DFT results

At the PBE+D3 level, beryllium telluride (BeTe) (space group F-43m, no. 216) shows a bulk modulus B0 of 62 GPa. In the lab, BeTe (F-43m) shows a bulk modulus of 66.8 GPa (zinc blende (B3), powder, 300 K).

At the BLYP level, cubic perovskite potassium magnesium fluoride shows a bulk modulus B0 of 65 GPa. In experiments on it, the bulk modulus is 75.6 GPa (perovskite, single crystal, 298 K, adiabatic, ultrasonic pulse).

At the GGA-PBE level, L12 ZrRh3 (space group Pm-3m) shows a bulk modulus B0 of 212 GPa.

According to r²SCAN, diaspore (aluminum oxyhydroxide) (space group Pnma, no. 62) has a bulk modulus B0 of 157 GPa. When it is measured, the bulk modulus is 145.3 GPa (ultrasonics by Haussühl).

According to HSEsol, dicalcium ferrite (Ca2Fe2O5) (space group Pnma, no. 62) has a bulk modulus B0 of 146 GPa.

According to BEEF-vdW, Re2C (space group P63/mmc) has a bulk modulus B0 of 393 GPa. Experimentally, it has a bulk modulus of 375 GPa (single crystal, single-crystal XRD under compression).

According to r2SCAN+D3, Reuss's bound, as under hydrostatic pressure, rhodochrosite (manganese carbonate) (space group R-3c, no. 167) (remark: D3 may have made this false) has a bulk modulus B0 of 109 GPa. As measured, it has a bulk modulus of 108 GPa (compression equation of state).

According to r2SCAN, Reuss's bound at 300 K, AlB2-type magnesium diboride (space group P6/mmm, no. 191) has a bulk modulus B0 of 142 GPa. As measured, it has a bulk modulus of 155 GPa (hexagonal MgB2 (AlB2 type), powder, 300 K, synchrotron x-ray diffraction in diamond anvil cell).

According to revTPSS, fcc palladium hydride has a bulk modulus B0 of 201 GPa. Measurements on it find a bulk modulus of 187 GPa (polycrystal, X-ray diffraction in a diamond anvil cell).

At the MS2 level, perovskite KNiF3 (space group Pm-3m) shows a bulk modulus B0 of 89 GPa. In the lab, KNiF3 (Pm-3m) shows a bulk modulus of 83.41 GPa (perovskite, 298 K, isothermal, ultrasonic pulse).

At the r2SCANh level, YNi2B2C (space group I4/mmm) shows a bulk modulus B0 of 198 GPa. Experimentally, YNi2B2C (I4/mmm) has a bulk modulus of 200 GPa (298 K, compression under pressure).

According to LAK, Reuss's bound, as under hydrostatic pressure, CoBr2 (space group P-3m1) has a bulk modulus B0 of 20 GPa. When it is measured, the bulk modulus is 24.9 GPa.

According to revTPSS, AlC3Nb4 MAX phase has a bulk modulus B0 of 227 GPa.

At the LAK level, rock-salt europium selenide (space group Fm-3m, no. 225) shows a bulk modulus B0 of 38 GPa. Experiment gives it a bulk modulus of 53 GPa (cubic).

According to PBEsol, Reuss's bound at 300 K, on the crystal relaxed again in that, bcc potassium has a bulk modulus B0 of 3 GPa. Experiment gives K (Im-3m) a bulk modulus of 3.2 GPa (bcc, 298 K).

According to r2SCAN+D3, Reuss's bound, as under hydrostatic pressure, rhombohedral antimony telluride (space group R-3m, no. 166) has a bulk modulus B0 of 28 GPa. Experimentally, it has a bulk modulus of 44.8 GPa (single crystal).